| crystal | space group | system | theory | remark | result | observed |
|---|---|---|---|---|---|---|
| La-Au-Sn compound LaAu₄Sn | F-43m | - | PET-OMat-S (machine-learned potential) | - | mean atomic volume 22.0 Å³/atom | - |
| AgInSn | R3m | - | PBEsol | - | mean atomic volume 22.5 Å³/atom | - |
| tin selenide SnSe₂ | Pbcn | - | PBEsol | - | mean atomic volume 28.1 Å³/atom | SnSe2 (P-3m1): volume = 25.64 Å³/atom (diffraction) |
| titanium chromium phosphide TiCrP | P-62m | +0.8% biaxial strain in the (0001) plane | HSEsol | - | DOS within ~0.2 eV of EF 0.308 states/eV per atom; E_strain 2.442 meV atom⁻¹; average in-plane normal stress (+ tensile, − compressive) 3.915 GPa | - |
| PtPdSi2 | R3m | - | RPA@r2SCAN | doubtful: it includes the strain energy of another functional's geometry | structural energy difference relative to the Fm-3m form -47.62 meV atom⁻¹ | - |
| silver tin antimonide AgSnSb | F-43m | - | r2SCAN | - | ΔHf 0.12 eV atom⁻¹ | - |
| yttrium iron carbide YFeC₂ | Cc | - | r2SCAN | - | D_calc 5.851 g/cm³; mean distance to the closest neighbouring atom 1.830 Å; lattice parameter a 5.174 Å; lattice parameter b 5.184 Å; lattice constant c 7.267 Å; angle between the a and c axes of the conventional cell 100.6 deg | - |
| CuBSSe | Cc | +0.8% biaxial strain in the (100) plane | r2SCAN | - | median of the optical transition energies 5.398 eV; E_strain 1.293 meV atom⁻¹; average in-plane normal stress (+ tensile, − compressive) 1.807 GPa | - |
| InAl₄AsSb₄ | I-4 | at 1 GPa | PBEsol | - | Debye temperature from elastic wave velocities 272.4 K | - |
| C₁₀F₈ | P2₁/c | +0.8% uniaxial strain along [010] | rVV10 | doubtful | reciprocal of the direction-averaged inverse hole effective mass 7.034 m_e | - |
| Ca-Mg-Ni-Al compound Ca₂MgNi₄Al₃ | P-4m2 | - | HSE06 | doubtful: it includes the strain energy of another functional's geometry | ΔHf -0.36 eV atom⁻¹ | - |
| cadmium tantalum oxide Cd₂Ta₂O₇ | C2/m | on the lattice of Ca2Ta2O7 | WC | - | calculated energy gap 3.04 eV | unstrained Cd2Ta2O7 (Fd-3m): band gap = 3.35 eV |
| K3Ag2AuAs2 | C2/m | -2.4% biaxial strain in the (001) plane | PBEsol | - | reciprocal of the direction-averaged inverse hole effective mass 0.310 m_e; E_strain 5.133 meV atom⁻¹; average in-plane normal stress (+ tensile, − compressive) -1.332 GPa | - |
| Ti-Co-Ni compound Ti₄CoNi₃ | Cm | Cm order with 50% unlike pairs | PET-OMat-S (machine-learned potential) | - | mean atomic volume 13.6 Å³/atom | - |
| V-Rh compound VRh | Cmmm | -0.75% uniaxial strain along [010] | r2SCAN | - | lattice parameter a 5.758 Å; lattice parameter b 6.652 Å; lattice constant c 2.798 Å; D_calc 9.534 g/cm³; mean distance to the closest neighbouring atom 2.485 Å; minimum first-shell distance around V 2.341 Å | - |
| lanthanum lutetium oxide LaLuO₃ | P2/c | - | PBEsol | - | ΔHf -3.48 eV atom⁻¹ | - |
| Sb₂AlP₂As | I4/mmm | - | BEEF-vdW | - | ΔHf 0.06 eV atom⁻¹ | - |
| magnesium silver hydride Mg₂AgH₅ | Cmcm | - | optB88-vdW | doubtful: it includes the strain energy of another functional's geometry | ΔHf -0.05 eV atom⁻¹ | - |
| Pt-Al compound Pt₂Al₃ | P-3m1 | +1% uniaxial strain along [11-20] | r2SCAN | - | mean atomic volume 16.0 Å³/atom | - |
| CdSiP₂ | I-42d | -1.6% uniaxial strain along [110] | PBEsol | - | electron effective mass 0.33 m_e | - |
| Li2BaSiO4 | I-42m | +1% biaxial strain in the (100) plane | GW (G₀W₀@HSE06) | - | calculated energy gap 7.40 eV | - |
| tin platinum molybdenum telluride SnPt₂MoTe₈ | P2/m | - | HSE06 | - | DOS within ~0.4 eV of EF 0.299 states/eV per atom | - |
| BaSrB2F10 | Imm2 | - | r2SCAN | - | mean atomic volume 12.9 Å³/atom | - |
| C₃H₆WN₂O₆ | P2₁/m | - | rVV10 | - | ΔHf -0.63 eV atom⁻¹ | - |